Benchmark for half-Heusler MnNiSb (F-43m)

### Lattice constant a
| source | value | notes |
|---|---|---|
| HSE06+D3 | 5.841 Å | calculated |
| HSE06 | 5.931 Å | calculated |
| revPBE | 5.953 Å | calculated |
| PBE0 | 5.925 Å | calculated |
| AM05 | 5.815 Å | calculated |
| PBE | 5.909 Å | calculated |
| r2SCAN+rVV10 | 5.865 Å | calculated |
| r2SCAN0 | 5.918 Å | calculated |
| optB86b-vdW | 5.869 Å | calculated |
| MS2 | 5.852 Å | calculated |
| PBEsol | 5.819 Å | calculated |
| HSEsol | 5.864 Å | calculated |
| r2SCAN | 5.892 Å | calculated |
| LDA | 5.752 Å | calculated |
| expt. | 5.9 Å | C1 |
| expt. | 5.922 Å | C1_b |
| expt. | 5.905 Å | diffraction |

### Volume
| source | value | notes |
|---|---|---|
| PBEsol | 16.42 Å³/atom | calculated |
| PET-OMat-S (machine-learned potential) | 17.24 Å³/atom | calculated |
| HSE06 | 17.38 Å³/atom | calculated |
| r2SCAN | 17.03 Å³/atom | calculated |
| LDA | 15.8 Å³/atom | calculated |
| vdW-DF3-opt2 | 16.83 Å³/atom | calculated |
| LAK | 18.01 Å³/atom | calculated |
| rev-vdW-DF2 | 16.9 Å³/atom | calculated |
| PBE | 17.19 Å³/atom | calculated |
| PBE0 | 17.33 Å³/atom | calculated |
| SevenNet-l3i5 (machine-learned potential) | 17.06 Å³/atom | calculated |
| revPBE | 17.58 Å³/atom | calculated |
| HSEsol | 16.8 Å³/atom | calculated |
| r2SCAN+D3 | 16.75 Å³/atom | calculated |
| expt. | 17.23 Å³/atom | diffraction |
| expt. | 17.16 Å³/atom | diffraction |
| expt. | 17.29 Å³/atom | diffraction |

### Resistivity at 300 K
| source | value | notes |
|---|---|---|
| phonons alone in PBEsol, with the spins held in order, at 300 K | 9.19 μΩ cm | calculated |
| PBEsol | 9.2 μΩ cm | calculated |
| expt. | 60 μΩ cm | C1_b half-Heusler, approximate |
| expt. | 23 μΩ cm | 295 K |

### Band gap
| source | value | notes |
|---|---|---|
| r2SCAN+D4 | 0.00 eV | calculated |
| HSE06 | 0.00 eV | calculated |
| LDA | 0.00 eV | calculated |
| PBE0 | 0.00 eV | calculated |
| PBEsol | 0.00 eV | calculated |
| LAK, on the r2SCAN structure | 0.00 eV | calculated |
| HSE06+D3 | 0.00 eV | calculated |
| PBEsol+SOC | 0.00 eV | calculated |
| r2SCAN | 0.00 eV | calculated |
| BLYP | 0.00 eV | calculated |
| r2SCANh | 0.00 eV | calculated |
| mTASK, on the r2SCAN structure | 0.00 eV | calculated |
| PBE | 0.00 eV | calculated |
| LAK | 0.00 eV | calculated |
| expt. | 0 eV | C1_b half-Heusler, metallic, no gap |

### Density
| source | value | notes |
|---|---|---|
| r2SCAN+rVV10 | 7.75 g/cm³ | calculated |
| r2SCAN | 7.65 g/cm³ | calculated |
| PBE | 7.578 g/cm³ | calculated |
| PBEsol | 7.933 g/cm³ | calculated |
| expt. | 7530 kg/m³, or 7.53 g/cm³ | C1_b half-Heusler |

### Debye temperature
| source | value | notes |
|---|---|---|
| LDA | 351 K | calculated |
| LAK | 345 K | calculated |
| PBE | 328.7 K | calculated |
| r2SCANh | 345 K | calculated |
| r2SCAN | 349 K | calculated |
| rVV10 | 318 K | calculated |
| optB88-vdW | 323 K | calculated |
| PBEsol | 346 K | calculated |
| HSE06 | 328 K | calculated |
| MS2 | 348 K | calculated |
| revPBE | 325 K | calculated |
| r2SCAN0 | 321 K | calculated |
| vdW-DF3-opt2 | 332 K | calculated |
| B3LYP | 311 K | calculated |
| expt. | 312 K | bulk, from wave vector dependent scattering, inelastic neutron scattering |

### Net moment
| source | value | notes |
|---|---|---|
| PW91 | 1.339 μB/atom | calculated |
| HSE06 | 1.39 μB/atom | calculated |
| r2SCAN+D4 | 1.35 μB/atom | calculated |
| LAK | 1.373 μB/atom | calculated |
| PBE+U | 1.467 μB/atom | calculated |
| TPSS | 1.333 μB/atom | calculated |
| r2SCAN | 1.353 μB/atom | calculated |
| LDA | 1.33 μB/atom | calculated |
| PBE | 1.333 μB/atom | calculated |
| PBEsol | 1.333 μB/atom | calculated |
| PBE+D3 | 1.333 μB/atom | calculated |
| B3LYP | 1.357 μB/atom | calculated |
| r2SCAN+D3 | 1.347 μB/atom | calculated |
| optB86b-vdW | 1.333 μB/atom | calculated |
| expt. | 1.31 μB | saturation moment per atom, cubic, low temperature |